| Compound | Symmetry | System | Method | Remark | Result | experiment |
|---|---|---|---|---|---|---|
| Ga3Al2As4Bi | R3m | - | DFT (LDA) | - | cell volume per atom 24 A^3/atom | - |
| Si3Sb4 | P63/m | - | rVV10 | - | density of states N(E) averaged over approximately E_F ± 0.4 eV 0.334 states/eV per atom | - |
| nickel chromate (NiCrO4) | Pnma | - | SevenNet-0 (machine-learned potential) | - | cell volume per atom 13 A^3/atom | NiCrO4 (Cmcm): volume = 11.51 Å³/atom (diffraction) |
| NaMnAs | P4/nmm | - | DFT-PBE | not the ground state | net magnetization 0.7 μB per atom | - |
| CdZn2S3 | R3 | -2% biaxial strain in the (0001) plane | Stillinger-Weber (force field) | - | E(ε) − E(0) 8.374 meV/atom; mean in-plane normal stress in the tension-positive convention -3.113 GPa | - |
| SnGe2Te3 | P3m1 | - | DFT-PBE | without LO-TO splitting | highest Γ-point phonon frequency 166 cm^-1 | - |
| rock-salt GeC | Fm-3m | +3% biaxial strain in the (001) plane | DFT (LDA) | - | min. optical phonon freq. at Γ (imag. as negative) -200.2 cm^-1 | - |
| Sn2Ge3Si3 | Cm | -0.5% uniaxial strain along [100] | vdW-DF2 | - | cell volume per atom 28 A^3/atom | - |